Computed values

With r²SCAN+rVV10, we obtain for SrCuN [#63] a mean atomic volume of 19.0 A^3/atom. As measured, SrCuN (Pnma) has a volume of 17.92 Å³/atom (diffraction).
With r²SCAN, we obtain for ScCoP [Pnma] a mean atomic volume of 13.7 A^3/atom.
With r²SCAN+rVV10, we obtain for AgTaSe3 [Cmcm] a mean atomic volume of 21.0 A^3/atom.
Calculations on CuBS2 [#122] with r²SCAN yield a mean atomic volume of 14.1 A^3/atom.
With r²SCAN, we obtain for Th2CN [#141] a mean atomic volume of 18.4 A^3/atom.
With r²SCAN, we obtain for TlSeH [Pbcm] a mean atomic volume of 24.8 A^3/atom.
With r²SCAN+rVV10, we obtain for IrSbTe [#198] a mean atomic volume of 22.1 A^3/atom.
With r²SCAN, we obtain for YRh5 [P6/mmm] a mean atomic volume of 16.7 A^3/atom. Experiment gives it a volume of 16.38 Å³/atom (diffraction).
With r²SCAN, we obtain for LiBaSn3 [#107] a mean atomic volume of 28.9 A^3/atom.
Calculations on CoAlSi [#216] with r²SCAN yield a mean atomic volume of 13.5 A^3/atom.
Calculations on Zr6PdPb2 [#189] with r²SCAN yield a mean atomic volume of 22.6 A^3/atom.
With r²SCAN, we obtain for ordered Rb0.5K0.5CuH2 [#44] a mean atomic volume of 16.5 A^3/atom.
With r²SCAN, we obtain for rock salt VN a mean atomic volume of 8.9 A^3/atom. Experimentally, VN (Fm-3m) has a volume of 8.77 Å³/atom (diffraction).
With r²SCAN, we obtain for Ca5Ge3 [#140] a mean atomic volume of 27.4 A^3/atom. In experiments on Ca5Ge3 (I4/mcm), the volume is 27.69 Å³/atom (diffraction).
Calculations on MgTiCl6 [R-3] with r²SCAN+rVV10 yield a mean atomic volume of 22.0 A^3/atom.
Calculations on Ge2O3 [#148] with r²SCAN+rVV10 yield a mean atomic volume of 13.2 A^3/atom.